At the DFT (r2SCAN) level, SrMg2Sb2O8 [R-3] shows a hole effective mass m_h* harmonically averaged over directions of 2.639 m0.
According to HSEsol, K3Ag2AuAs2 [C2/m] ((001)-plane biaxial strain: +1.2%) has a calculated VBM–CBM gap of 1.56 eV.
According to rSCAN, Bi3SbSe2Te4 [Pm] (remark: doubtful: it includes the strain energy of another functional's geometry) has a formation energy of -0.29 eV atom⁻¹.
At the SG4 level, YCu2Sc2Te2O4 [I4/mmm] (lattice parameters set to YCu2Bi2Te2O4 values) shows a DOS near E_F (about ±0.4 eV) of 0.141 states/eV per atom.
According to r²SCAN+D3(BJ), C8H18N2O4 [C2/m] (under an applied pressure of 1 GPa) has a length of lattice vector a of 13.30 Å, a lattice constant b of 6.562 Å, a c-axis length of 5.653 Å, a ρ of 1.422 g cm⁻³, an average nearest-neighbor distance ⟨d_NN⟩ of 1.117 Å and a minimum first-shell distance around H of 1.061 Å. Experimentally, C8H18N2O4 (C2/m) has a = 13.17, b = 7.182, c = 5.798 Å (single crystal, 298 K, single-crystal X-ray diffraction, on the paper's own axes).
At the PBEsol+DMFT level, Mn2SeTe [Pmmn] (+3% biaxial strain in the (001) plane, other dimensions held) (remark: not the ground state) shows a largest persistent d-electron local moment in the paramagnet of 4.477 μ_B and an instantaneous d-shell moment (maximum over sites) of 4.519 μ_B.
At the GLLB-SC level, GeIBr [C2/m] shows a CBM effective mass of 0.38 m0.
At the PET-OMat-S (machine-learned potential) level, Rb2AgCoCl6 [P-3m1] shows a formation energy of -1.31 eV atom⁻¹.
At the hybrid DFT (HSE06) level, AgCu3In3 [I4mm] (remark: doubtful: it relaxed to a cell whose proportions differ from the given one's by over 8%) shows a DOS near E_F (about ±0.2 eV) of 0.330 states/eV per atom.
According to DFT (r2SCAN), AgCu8 [R-3] has a volume of 12.2 Å^3/atom.
At the r²SCAN+rVV10 level, ordered Sn0.5Si0.5C3 [Amm2] (uniaxially strained by -2% along [010]) shows a length of lattice vector a of 2.528 Å, a lattice constant b of 7.165 Å, a ρ of 2.934 g cm⁻³, an average nearest-neighbor distance ⟨d_NN⟩ of 1.541 Å, a minimum first-shell distance around Sn of 2.212 Å and a distance from Sn to its farthest first-shell neighbor of 2.212 Å.
According to DFT (r2SCAN), tetragonal potassium metaniobate ((110)-plane biaxial strain: -2%) has a CBM effective mass of 0.42 m0.
According to SOGGA, Co3GaC [Pm-3m] has an arithmetic mean of the Voigt and Reuss shear moduli of 122.0 GPa, an E_Hill of 317.1 GPa, a C11 of 507.2 GPa, a C12 of 142.3 GPa, a C44 of 92.66 GPa and a Voigt-Reuss-Hill Poisson ratio ν_VRH of 0.300.
According to PET-OMat-S (machine-learned potential), KCoO2 [P6_3/mmc] (remark: without LO-TO splitting) has a top zone-centre optical mode of 580 cm^-1.
According to r²SCAN+rVV10, IrPt3 [Pm-3m] (remark: doubtful) has a DOS near E_F (about ±0.2 eV) of 1.469 states/eV per atom and a ⟨v_F⟩ of 3.414 10⁵ m/s.
According to PBEsol+SOC, VSn2Pt2S10 [P-3m1] has a net magnetic moment μ of 0.00 μ_B/atom.
According to DFT (r2SCAN), SrHfO3 [Cmcm] (+1% uniaxial strain along [100]) has a hole effective mass m_h* harmonically averaged over directions of 2.410 m0, an E_strained − E_unstrained of 0.436 meV/atom and a uniaxial stress σ (positive in tension) of 0.800 GPa.
According to r²SCAN+rVV10, PtNi8 [I4/mmm] (spins ferromagnetic) has a volume of 11.0 Å^3/atom.
At the PBEsol+DMFT level, Ru3AlCo3 [R3m] (-3.6% uniaxial strain along [0001]) (remark: not the ground state) shows a largest persistent d-electron local moment in the paramagnet of 0.779 μ_B, an instantaneous d-shell moment (maximum over sites) of 1.636 μ_B and a quasiparticle mass renormalisation of 1.846.
At the DFT (r2SCAN) level, KTaO3 [Cmmm] shows a CBM effective mass of 0.49 m0. Measurements on KTaO3 (phase not stated) find an electron mass of 0.8 m_e (n-type, slightly oxygen-deficient, from transport, transport measurements).
At the PET-OMAD-S (machine-learned potential) level, ordered Ga0.625Al0.375Sb [Amm2] shows a formation energy of -0.12 eV atom⁻¹.
According to MACE-MPA-0+D3(BJ) (machine-learned potential), HfS2 (hafnium(IV) sulfide) [Pca2_1] has a volume of 19.1 Å^3/atom.
According to DFT (r2SCAN), Sr2CuWO6 [I4/m] (-0.75% biaxial strain in the (100) plane) has a DOS near E_F (about ±0.2 eV) of 0.292 states/eV per atom, an E_strained − E_unstrained of 1.252 meV/atom and a mean in-plane stress (negative in compression) of -1.879 GPa.
At the DFT (r2SCAN) level, Nb3VAs4Te4 [C2] (under an applied pressure of 2 GPa) shows a volume of 20.8 Å^3/atom.